DFT results

CHGNet 0.3.0 (machine-learned potential) gives Al4PAs3 (Pmm2) (+1% biaxial strain in the (001) plane) a V/N of 23 Å^3/atom.

GGA-PBE gives ordered Cd0.25Zn0.75O (Pm) (-1.5% biaxial strain parallel to (001)) a V/N of 13 Å^3/atom.

HSE06@PBE gives YTaO4 (P-4m2) (at 10 GPa) a calculated band gap of 4.3 eV. When YTaO4 (phase not stated) is measured, the optical gap is 5.1 eV (undoped, absorption and luminescence spectra).

PBE+D4 gives zinc-blende AlP (F-43m) an average high-frequency dielectric constant of 8.142, a mean long-wavelength refractive index of 2.853 and a birefringence Δn (ne − no) of 0.000. Measurements on it find an electronic permittivity of 7.56 and a refractive index of 3.027 (zincblende, 300 K).

GGA-PBE predicts that ordered HgS0.5Se0.25Te0.25 (P1) (ordered, space group P1, 50% unlike pairs) has a V/N of 31 Å^3/atom.

GGA-PBE gives Tb3Mn4Ge2Si2 (Immm) a lattice constant a of 3.870 Å, a lattice parameter b of 4.069 Å and a lattice parameter c of 25.73 Å.

GGA-PBE gives AlTaO4 (P-4m2) a V/N of 10 Å^3/atom. As measured, AlTaO4 (C2/m) has a volume of 11.73 Å³/atom (diffraction).

MACE-MPA-0 (machine-learned potential) gives zinc-blende GaAs (ε_biax = +3% in the (001) plane, all other strains zero) (remark: without LO-TO splitting) a maximum zone-center phonon frequency (no LO-TO splitting) of 228 cm-1. In experiments on unstrained GaAs (F-43m), the highest zone-centre phonon is 269 cm⁻¹ (far-infrared ellipsometry).

DFT-LDA predicts that Rb2PtC2 (P-3m1) (on the lattice of Cs2PtC2) has a calculated band gap of 1.0 eV.

GGA-PBEsol gives LiYCu4 (F-43m) (uniaxial strain ε = -2.25% along [110]) a density ρ of 6.649 g/cc, a nearest-neighbor distance averaged over all atoms of 2.590 Å, a minimum first-shell distance around Cu of 2.413 Å, a longest center-to-vertex distance in the Cu coordination polyhedron of 2.553 Å and a mean transverse strain ε_trans of 0.819 %.

PBEsol0 predicts that In5GaAs6 (P-4m2) has a calculated minimum direct band gap of 1.050 eV.

HSE06@PBE gives 2H-WSe2 (P63/mmc) a calculated band gap of 1.3 eV. Experiment gives WSe2 (P63/mmc) a band gap of 1.2 eV (n-type).

GGA-PBEsol gives Cr2FeCoO6 (R3) (+1% biaxial strain parallel to (11-20)) a V/N of 9 Å^3/atom.

MACE-MPA-0 (machine-learned potential) gives AgInFe4O8 (F-43m) (remark: not the ground state) a V/N of 12 Å^3/atom.

GGA-PBEsol gives MgAlCH (P4/mmm) (uniaxial strain ε = +0.75% along [110]) (remark: without LO-TO splitting) a maximum zone-center phonon frequency (no LO-TO splitting) of 919 cm-1.

r²SCAN+D3(BJ) gives Hf2S2SeTe (Cm) (+0.75% shear strain between [010] and [100]) (remark: doubtful: the cell may not be fully relaxed) a nearest-neighbor distance averaged over all atoms of 2.610 Å, a minimum first-shell distance around Te of 2.839 Å and a longest center-to-vertex distance in the Te coordination polyhedron of 2.861 Å.

GGA-PBEsol predicts that Au2BiAlO4 (P-3m1) has an E_f of -1.1 eV/atom.

SevenNet-0 (machine-learned potential) predicts that CaF2-type CoSi2 (-2% biaxial strain parallel to (001)) has a lowest zone-center optical phonon frequency (negative if imaginary) of 201.4 cm-1.

MACE-MPA-0 (machine-learned potential) gives Ni2In3 (P-3m1) (+1.5% biaxial strain parallel to (11-20)) a strain energy of 3.997 meV atom⁻¹ and an average in-plane stress (tensile positive) of 2.262 GPa.

GGA-PBE gives Y2GeSiO7 (Cm) (remark: doubtful: it includes the strain energy of another functional's geometry) an E_f of -2.9 eV/atom.

r2SCAN meta-GGA predicts that ZnInGaTe4 (C2) (-1.5% biaxial strain in the (001) plane) has a longest center-to-vertex distance in the In coordination polyhedron of 2.803 Å and a relative change in the (001) interplanar spacing of 0.681 %.

GGA-PBE predicts that spinel CdAl2Se4 has a bulk modulus of 63 GPa. In the lab, CdAl2Se4 (I-4) shows a bulk modulus of 52.1 GPa (at room temperature, by high-pressure x-ray diffraction).

GGA-PBEsol predicts that SnGeSi2O8 (Imm2) (+1.5% uniaxial strain along [010]) has an orientationally averaged effective hole mass (harmonic average) of 1.371 m₀, a strain energy of 2.476 meV atom⁻¹ and a stress along the uniaxial loading direction (positive for tension) of 5.895 GPa.

HSE06 hybrid DFT gives RuS2 (Pa-3) (in the RuSe2 lattice) a calculated band gap of 1.6 eV. In experiments on unstrained RuS2 (Pa-3), the band gap is 1.3 eV.

GGA-PBEsol predicts that VAg3 (Pm-3m) (uniaxial strain ε = -1% along [111]) has a density of states N(E) averaged over approximately EF ± 0.2 eV of 0.710 states/eV per atom, an average vF of 3.329 10⁵ m/s, a spin polarisation near the Fermi level of 39.05 % and a maximum atom-resolved spin moment of 2.979 μB.

r2SCAN meta-GGA gives In4P3Sb (R3m) a bulk modulus of 59 GPa.

MACE-MPA-0 (machine-learned potential) predicts that Mg3Be3Zn2S8 (C2/m) (at 8 GPa) has a V/N of 15 Å^3/atom.

DFT-LDA gives a sheet of In6Se5S a conduction band minimum below the vacuum level of 4.6 eV.

DFT-LDA predicts that PdNiSi2 (Pmn21) (-1% biaxial strain parallel to (010)) has a DOS(EF) of 0.299 states/eV per atom, a strain energy of 2.520 meV atom⁻¹ and an average in-plane stress (tensile positive) of -2.883 GPa.

PET-OMAD-S (machine-learned potential) predicts that ordered HgSe0.2Te0.8 (R3m) (remark: without LO-TO splitting) has a maximum zone-center phonon frequency (no LO-TO splitting) of 160 cm-1.

GGA-PBEsol predicts that Ba5P4 (Pnma) (uniaxial strain ε = -0.8% along [001]) has a calculated minimum direct band gap of 0.939 eV.

GGA-PBEsol gives Cu2GeHfO4 (P-3m1) a density of states N(E) averaged over approximately EF ± 0.2 eV of 0.302 states/eV per atom.